First-principles data

D023 TiAl3 was studied in optB86b-vdW, where its DOS within ~0.2 eV of E_F equals 0.347 states/eV per atom.
In3Al3P5As [No. 156] was studied in MACE-MPA-0 (machine-learned potential), where its K_0 equals 76 GPa.
SnZnSe2 [No. 187] was studied in DFT (LDA) (remark: doubtful: it includes the strain energy of another functional's geometry), where its enthalpy of formation equals -0.31 eV atom⁻¹.
TaSbO5 [Pm] was studied in MACE-MPA-0+D3(BJ) (machine-learned potential) (remark: doubtful), where its polycrystalline shear modulus in the Voigt-Reuss-Hill approximation equals 79.58 GPa, its VRH-averaged elastic modulus E equals 209.3 GPa, its Poisson's ratio (Hill) equals 0.315, its longitudinal sound speed in the polycrystalline material equals 6.758 km s⁻¹, its transverse wave speed c_T in a polycrystalline solid equals 3.511 km s⁻¹ and its θ_D from the mean sound velocity equals 484.7 K.
Within PET-MAD-S 1.6 (machine-learned potential), Ni3S2 [R32] (+3.6% biaxial strain in the (11-20) plane) is found to have an atomic volume of 13.6 Å3/atom. Measurements on unstrained Ni3S2 (R32) find a volume of 13.60 Å³/atom (diffraction).
Within PBE+D3(BJ), LuNbP2I2 [Pm] (+1.5% biaxial strain in the (100) plane) (remark: doubtful) is found to have a harmonic mean of the directional hole effective masses of 2.377 m_0.
Within DFT-PBEsol, IrCu3 [No. 25] is found to have a frequency of the lowest Γ-point optical mode (negative values denote imaginary frequencies) of 78.23 cm⁻¹.
ReTe2 [Pa-3] was studied in DFT (r2SCAN) (remark: doubtful: it includes the strain energy of another functional's geometry), where its ΔE relative to 2H equals 46.57 meV/atom.
HfSiO4 [No. 164] was studied in DFT-PBE, where its cell parameter a equals 5.552 angstrom, its c-axis lattice parameter equals 10.19 angstrom, its mass per unit volume equals 3.304 g cm⁻³ and its average distance from each atom to its closest neighbor equals 1.748 angstrom. When HfSiO4 (hafnon, zircon type, I41/amd) is measured, the density is 7 g/cm³.
Within DFT-PBE, CSi3 [No. 31] (remark: without LO-TO splitting) is found to have a highest Γ-point phonon frequency of 721 cm⁻¹.
PtCuAl2 [P2/m] (-1.5% biaxial strain in the (001) plane) was studied in DFT-PBEsol, where its atomic volume equals 13.8 Å3/atom.
A two-dimensional structure of PdNb2S3Se3 (+1.2% biaxial strain in its plane) was studied in PET-OMat-S (machine-learned potential), where its ΔE vs. the undeformed cell equals 2.740 meV/atom and its average in-plane stress (tensile positive) equals 1.040 N/m.
Within HSE06@PBE, MgZn5O6 [No. 146] (+1% biaxial strain in the (0001) plane) is found to have a calculated min. direct gap of 2.828 eV.
Within MACE-MPA-0 (machine-learned potential), CdNiPCl [No. 119] is found to have a frequency of the lowest Γ-point optical mode (negative values denote imaginary frequencies) of -147.8 cm⁻¹.
Pd6MnO8 [No. 225] was studied in SCAN, where its DOS within ~0.4 eV of E_F equals 0.560 states/eV per atom, its spin polarization around the Fermi energy equals -0.60 % and its maximum local spin moment equals 2.816 μ_B.
Within DFT-PBEsol, HgZn3S2Se2 [No. 156] is found to have a θ_D from the mean sound velocity of 249.6 K.
Within MACE-MPA-0 (machine-learned potential), Rb2MoO4 [No. 12] (+1% uniaxial strain along [100]) is found to have an atomic volume of 21.8 Å3/atom. When unstrained Rb2MoO4 (C2/m) is measured, the volume is 20.24 Å³/atom (diffraction).
TaWCo6 [No. 123] was studied in DFT (r2SCAN), where its atomic volume equals 11.5 Å3/atom.
SrPbTi2O6 [No. 123] (-1% uniaxial strain along [001]) was studied in PET-MAD-S 1.6 (machine-learned potential), where its atomic volume equals 12.0 Å3/atom.
zinc-blende HgSe [F-43m] was studied in DFT (r2SCAN), where its polycrystalline shear modulus in the Voigt-Reuss-Hill approximation equals 13.72 GPa, its VRH-averaged elastic modulus E equals 37.70 GPa, its C11 equals 59.38 GPa, its C12 equals 45.16 GPa, its C44 equals 21.26 GPa and its melting temperature T_m equals 903.0 K. As measured, HgSe (F-43m) has a shear modulus of 14.8 GPa (isotropic average of measured elastic constants), a C11 of 59.5 GPa (300 K, 10 MHz ultrasonic pulse-echo), a C12 of 46.4 GPa (ultrasonic), a C44 of 22.7 GPa (zinc blende, 292 K, ultrasound) and a melting point of 800 °C (zinc blende).
Within DFT-PBE, TbIrSi2 [Immm] (-3% uniaxial strain along [100]) is found to have an atomic volume of 17.7 Å3/atom.
Within PET-OMat-S (machine-learned potential), HfTiZr2S8 [No. 21] (+3% biaxial strain in the (100) plane, other dimensions held) is found to have a ΔE vs. the undeformed cell of 14.43 meV/atom and an average in-plane stress (σ_xx + σ_yy)/2 (tensile > 0) of 3.152 GPa.
Cd6SeTe5 [No. 156] was studied in MACE-MPA-0 (machine-learned potential), where its enthalpy of formation equals -0.51 eV atom⁻¹.
A two-dimensional structure of TiGePTe2 (+1% biaxial strain in its plane) was studied in DFT-PBE, where its DOS within ~0.2 eV of E_F equals 0.427 states/eV per atom.
CoNiSi4 [Fd-3m] was studied in DFT-PBE, where its atomic volume equals 13.0 Å3/atom.
BaPbTi2O6 [No. 123] (+1% biaxial strain in the (110) plane) was studied in DFT-PBEsol, where its calculated min. direct gap equals 1.896 eV.
ZrRuCo5Ge6 [No. 35] was studied in DFT-PBE, where its DOS within ~0.4 eV of E_F equals 0.751 states/eV per atom.
Within DFT-PBE, In2GaAlN4 [Pm] (+3.6% shear strain between [001] and [010]) is found to have a calculated min. direct gap of 0.774 eV.
Ga2Al2PAs3 [No. 8] (-2% uniaxial strain along [100]) was studied in DFT-PBEsol, where its harmonic mean of the directional hole effective masses equals 0.189 m_0, its ΔE vs. the undeformed cell equals 3.813 meV/atom and its axial stress under uniaxial loading (tensile positive) equals -2.643 GPa.
A two-dimensional structure of ordered In0.5Ga0.5Te was studied in DFT-PBE, where its calculated VBM–CBM gap equals 1.38 eV.
Si2CGe [R3m] was studied in GFN1-xTB (tight binding), where its Fermi-level density of states equals 0.123 states/eV per atom.
CdHgZn2S4 [No. 8] (-3% biaxial strain in the (100) plane) was studied in HSE06@PBE, where its calculated min. direct gap equals 1.795 eV.